{"compound": "La3Au3Bi4", "space_group": "I-43d", "method": "a Pourbaix diagram (r²SCAN+rVV10, with tabulated energies of ions and oxides)", "largest share of its atoms other than O and H that dissolve or leave as gas at pH 7 from −0.7 to 0.7 V [%]": 70, "volume of the solids with oxygen that it turns into where it is least stable at pH 7 from −0.7 to 0.7 V, over its own": 0.0, "largest driving force to decompose in water at pH 7 from −0.7 to 0.7 V [eV per atom]": 1.94}
{"compound": "BaHgSe2", "space_group": "Pmc21", "method": "a Pourbaix diagram (r²SCAN+rVV10, with tabulated energies of ions and oxides)", "largest share of its atoms other than O and H that dissolve or leave as gas at pH 7 from −0.7 to 0.7 V [%]": 75, "volume of the solids with oxygen that it turns into where it is least stable at pH 7 from −0.7 to 0.7 V, over its own": 0.0, "largest driving force to decompose in water at pH 7 from −0.7 to 0.7 V [eV per atom]": 0.61}